Simulation summary

We ran PET-MAD-S 1.6 (machine-learned potential) on SnZn₂Te₂Se₂ [P2] (at p = 4 GPa) and found that its volume per atom is 26.5 Å³/atom. We ran r2SCAN on ZnAu₄ [I4/mmm] and found that its ρλ along the c-axis is 10.14 10⁻¹⁶ Ω m². When HgAg₂SiSTe₃ [Cm] is calculated with PBEsol (remark: without LO-TO splitting), the highest optical phonon frequency at Γ is 496 1/cm. When Mg₂SiSe₄ [I4̄2m] is calculated with r2SCAN (remark: doubtful), the hole eff. mass (directional harmonic avg.) is 0.978 m_e. When PNO [I212121] (-0.8% uniaxial strain along [100]) is calculated with PET-OMat-S (machine-learned potential), the strain-induced change in total energy is 0.241 meV/atom and the uniaxial stress (tension positive) is -0.747 GPa. When TaZrS₄ [Cm] is calculated with rVV10, the enthalpy of formation is -1.29 eV atom⁻¹. We ran optB88-vdW on ZrSSe [R3̄m] (in the PtSSe lattice) and found that its computed band gap is 0.00 eV. When unstrained ZrSSe (alloy, P-3m1) is measured, the band gap is 1.32 eV (optical absorption). When ScLuS₂BrCl [Pmm2] is calculated with LDA, the CBM effective mass is 1.45 m_e. We ran r2SCAN on Sn₂PbMgTe₄ [P2/m] (+1.5% isotropic strain within the (001) plane) and found that its strain-induced change in total energy is 2.959 meV/atom and its average in-plane stress (σ_xx + σ_yy)/2 (tensile > 0) is 0.982 GPa. We ran PBEsol on AlGa₅NP₅ [Cm] and found that its Voigt–Reuss–Hill shear modulus is 51.75 GPa, its aggregate Young's modulus Y (VRH) is 130.5 GPa, its largest normal-mode wavenumber at the simulation cell's Brillouin-zone center is 534.1 1/cm, its ν_H is 0.261, its empirically predicted hardness H_V is 7.814 GPa and its longitudinal sound speed in the polycrystalline material is 6.277 km/s. We ran HSE06 on CrInO₂ [R3̄m] (+0.5% isotropic strain within the (112̄0) plane) and found that its largest on-site spin moment is 2.639 μ_B, its strain-induced change in total energy is 0.772 meV/atom and its average in-plane stress (σ_xx + σ_yy)/2 (tensile > 0) is 1.912 GPa. We ran CHGNet 0.3.0 (machine-learned potential) on Al₄CN₂O [I4̄2m] and found that its volume per atom is 11.2 Å³/atom. We ran HISS on Zn₃Cd₂SSe₄ [R3m] and found that its computed band gap is 2.29 eV. When half-Heusler BiPdEr is calculated with HSE06, the D(E) averaged from about 0.2 eV below to about 0.2 eV above E_F is 0.020 states/eV per atom and the largest on-site spin moment is 3.022 μ_B. We ran HSE06 on NiAs-type scandium monotelluride (+2% uniaxial deformation along [11̄00], cell otherwise fixed) (remark: without LO-TO splitting) and found that its highest optical phonon frequency at Γ is 204 1/cm. When ZnCoRhTa [I4̄m2] is calculated with MACE-MPA-0 (machine-learned potential), the volume per atom is 14.0 Å³/atom. When Al₂In₂PSbAs₂ [Pm] is calculated with r2SCAN+D4, the enthalpy of formation is -0.40 eV atom⁻¹. We ran OFR2 on Ag₅Sr [F4̄3m] (at p = 1.5 GPa) and found that its D(E) averaged from about 0.2 eV below to about 0.2 eV above E_F is 0.500 states/eV per atom. When NiMnO₂ [Cmmm] (at p = 8 GPa) is calculated with rigid-ion Morse (force field), the lowest zone-center optical phonon frequency (negative if imaginary) is 152.4 1/cm. We ran r2SCAN+rVV10 on V3SnC2 [P63/mmc] and found that its volume per atom is 11.7 Å³/atom. When Sn₂AuSb [R3m] is calculated with r2SCAN, the enthalpy of formation is 0.02 eV atom⁻¹. When MgSb₂F₈ [C2/m] is calculated with r2SCAN+D3(BJ), the enthalpy of formation is -2.84 eV atom⁻¹. We ran r2SCAN on C15 Co₂Zr [Fd3̄m] (+1.6% uniaxial deformation along [001]) and found that its room-temperature resistivity is 47.6 μΩ-cm. We ran HSE06+D3(BJ) on Bi₃SbS₄Br₄ [P1] (+2.4% equibiaxial strain in (100), other strain components zero) (remark: without LO-TO splitting) and found that its highest optical phonon frequency at Γ is 334 1/cm.